DFT results

orthorhombic Sr2SnTe3 (space group Immm, no. 71)
functional: r²SCAN
volume: 36.2 Å³ per atom

tetragonal Pd4S (space group P-42_1c, no. 114), uniaxial strain ∥ [110]: +2%
functional: r²SCAN
lowest optical phonon at the zone centre (negative if imaginary): 50.47 cm⁻¹

tetragonal Cu2CoHfSe4 (space group I-42m, no. 121)
functional: SevenNet-l3i5 (machine-learned potential)
formation energy: -0.40 eV per atom

monoclinic CuIn (space group C2/m, no. 12)
functional: HSE06
density of states within about 0.2 eV of the Fermi level: 0.217 states/eV per atom
mean Fermi velocity: 11.92 10⁵ m/s

trigonal Al6N2P3As (space group P3m1, no. 156)
functional: PBEsol
formation energy: -0.54 eV per atom

trigonal Al3PAsSb (space group P3m1, no. 156)
functional: PBEsol
remark: doubtful: the gap is so narrow that the bands may be inverted
hole mass (harmonic mean over directions): 0.284 m_e

orthorhombic LaAlOTe2 (space group Pca2_1, no. 29)
functional: PBEsol
highest zone-centre vibration of the computed cell: 472.0 cm⁻¹
hole mass (harmonic mean over directions): 0.392 m_e

tetragonal Sc2P (space group P4/nmm, no. 129), lattice fixed to that of Sc2As
functional: HSE06
density of states within about 0.2 eV of the Fermi level: 0.615 states/eV per atom

tetragonal Ir5Co (space group P4/mmm, no. 123)
functional: HSE06
density of states within about 0.4 eV of the Fermi level: 0.637 states/eV per atom
spin polarisation near the Fermi level: 4.44 %
largest spin moment on one atom: 2.372 μB

trigonal TlSiS3 (space group P-31m, no. 162), +1% (0001) biaxial strain
functional: vdW-DF3-opt1
energy relative to the unstrained cell: 1.507 meV/atom
mean in-plane stress, positive in tension: 1.156 GPa

monoclinic AlCu (space group P2_1/m, no. 11)
functional: EAM (force field)
remark: doubtful: it relaxed to a cell whose proportions differ from the given one's by over 8%
volume: 14.2 Å³ per atom
lab value: AlCu (C2/m): volume 14.03 Å³/atom (diffraction)

rhombohedral ordered Ge0.5Si0.5C (space group R3m, no. 160)
functional: GFN1-xTB (tight binding)
volume: 12.2 Å³ per atom

tetragonal ScZrTi2P2 (space group I4mm, no. 107)
functional: HSE06
volume: 16.3 Å³ per atom

monoclinic Sr2ZnO2Br2 (space group C2/m, no. 12)
functional: HSE06
computed smallest direct gap: 5.150 eV

tetragonal Ag2Rh3Zn (space group P4/mmm, no. 123), lattice fixed to that of Ag2Cu3Zn
functional: HSE06
magnetic moment: 0.38 μB per atom

VPtGa (space group P63/mmc)
functional: PET-OMat-S (machine-learned potential)
remark: not the ground state
bulk modulus: 163 GPa

Ruddlesden-Popper Sr2MnO4, +2.4% (100) biaxial strain
functional: r²SCAN
remark: not the ground state
computed band gap: 0.25 eV

rhombohedral LuInSe2 (space group R3m, no. 160), +1% (0001) biaxial strain
functional: r²SCAN
lowest optical phonon at the zone centre (negative if imaginary): 37.15 cm⁻¹

rhombohedral Al3B2P3N2 (space group R3m, no. 160)
functional: PBEsol
formation energy: -0.21 eV per atom

orthorhombic Rb2K2Sr3CaBi4 (space group Fmm2, no. 42)
functional: HSE06
computed band gap: 1.21 eV

Sr2Ca2Mg2P2BiSb (space group Cm)
functional: HSE06
volume: 29.0 Å³ per atom

orthorhombic VNbP2 (space group Pmc2_1, no. 26)
functional: PET-MAD-S 1.6 (machine-learned potential)
volume: 14.8 Å³ per atom

Ba2AuCu (space group R3m), +1.2% uniaxial strain along [1-100]
functional: HSE06
volume: 39.4 Å³ per atom

Li3AgI4 (space group I-42m)
functional: DD-r2SCANH
computed band gap: 5.64 eV